Formula & Space group & System & observed & Theory & Result \\
\hline
SiGe3 & P-4m2 & - & - & DFT (PBEsol) & E$_{form}$ 0.01 eV per atom \\
ZnMgO$_2$ & P$\bar{4}$m2 & pressurized to 8 GPa & - & DFT (PBEsol) & cell volume per atom 11.2 Å^3/atom \\
AuLiTe & Cmcm & - & - & DFT (PBEsol) & E$_{form}$ -0.40 eV per atom \\
NbTaCN & Pmm2 & (010) in-plane biaxial strain of -1.2% & - & PET-OMat-S (machine-learned potential) & E$_{strained}$ − E$_{unstrained}$ 7.197 meV atom⁻¹; mean in-plane stress σ$_∥$ (positive = tensile) -8.634 GPa \\
LiTaO$_3$ (lithium tantalate) & P4/mbm & - & LiTaO3 (R3c): electronic permittivity 4.527 (single crystal, along c, 300 K, polarized infrared reflectivity), size of the birefringence 0.002 (stoichiometric, negative sign); LiTaO3 (trigonal, R3c): refractive index 2.176 (at 633 nm) & DFT (PBE) & orientationally averaged electronic relative permittivity ε$_r$,∞ 5.401; directionally averaged long-wavelength refractive index 2.324; Δn (n$_e$ − n$_o$) 0.000 \\
In$_2$Pb$_3$O$_6$ & I4/mmm & - & - & SevenNet-l3i5 (machine-learned potential) & E$_{form}$ -1.13 eV per atom \\
NbW$_2$VS$_8$ & Pmm2 & (010) biaxial strain, ε$_∥$ = +1.6%, ε$_⊥$ = 0 & - & r2SCAN+D3(BJ)-ATM & density of states within about 0.4 eV of the Fermi energy 0.169 states/eV per atom; spin polarization ratio near the Fermi energy -37.83 %; maximum local spin moment 1.080 μB \\
cubic perovskite lead hafnate & - & input space group Pmmm, No. 47 & PbHfO3 (perovskite, Pbam): band gap 3.4 eV (optical measurement) & PW91 & computed electronic band gap 2.48 eV \\